{"compound": "ordered Si0.5Sn0.5", "space_group": "P-3m1, trigonal", "method": "evGW@r2SCAN", "remark": "doubtful", "calculated direct gap E_g,dir [eV]": 0.844}
{"compound": "ZrO2", "space_group": "P42/nmc", "system": "+2.25% shear strain between [001] and [110]", "method": "MS1", "calculated direct gap E_g,dir [eV]": 4.673, "experiment": "ZrO2 (tetragonal, P42/nmc): smallest direct gap 5.87 eV (film, nanostructure, 5 nm layers in Al2O3 nanolaminate, Al2O3 absorption subtracted, optical transmission and reflection)"}
{"compound": "BaCa5ZrO8", "space_group": "Immm, orthorhombic", "system": "using the BaSr5ZrO8 cell parameters", "method": "r2SCAN0", "calculated direct gap E_g,dir [eV]": 5.689}
{"compound": "ordered W0.5Mo0.5S2", "space_group": "P-6m2, hexagonal", "method": "LDA", "calculated direct gap E_g,dir [eV]": 1.476, "experiment": "W0.5Mo0.5S2 (alloy, P63/mmc): smallest direct gap 1.92 eV (80 K, reflectance)"}
{"compound": "C34H20F4O2", "space_group": "P-1", "system": "at 4.5 GPa", "method": "HSE06+D3(BJ)", "calculated direct gap E_g,dir [eV]": 1.535}
{"compound": "Rb2AgYF6", "space_group": "Fm-3m, cubic", "method": "HSE06", "calculated direct gap E_g,dir [eV]": 5.075, "median optical transition energy [eV]": 16.13}
{"compound": "tetragonal AgGaS2", "method": "r2SCAN0", "calculated direct gap E_g,dir [eV]": 3.207, "median optical transition energy [eV]": 8.053, "experiment": "band gap 2.7 eV (chalcopyrite, 298 K)"}
{"compound": "C4H12I4N2", "space_group": "P-1", "system": "at 9 GPa", "method": "M06-2X", "calculated direct gap E_g,dir [eV]": 4.762}
{"compound": "Ge5S3Se2", "space_group": "Immm", "method": "PBE0", "remark": "doubtful: the k-mesh, or the interpolation on it, may be too coarse", "calculated direct gap E_g,dir [eV]": 0.504}
{"compound": "NbSeSH", "space_group": "R3m, rhombohedral", "method": "r2SCAN+D3(BJ)", "calculated direct gap E_g,dir [eV]": 2.209}
{"compound": "C18H14O2Se2", "space_group": "P-1, triclinic", "system": "+1.5% (010) biaxial strain", "method": "GW (G0W0@HSE06)", "calculated direct gap E_g,dir [eV]": 2.642}
{"compound": "YbHOSe", "space_group": "P2_1/m, monoclinic", "method": "HSE06", "remark": "4f levels left out", "calculated direct gap E_g,dir [eV]": 3.778}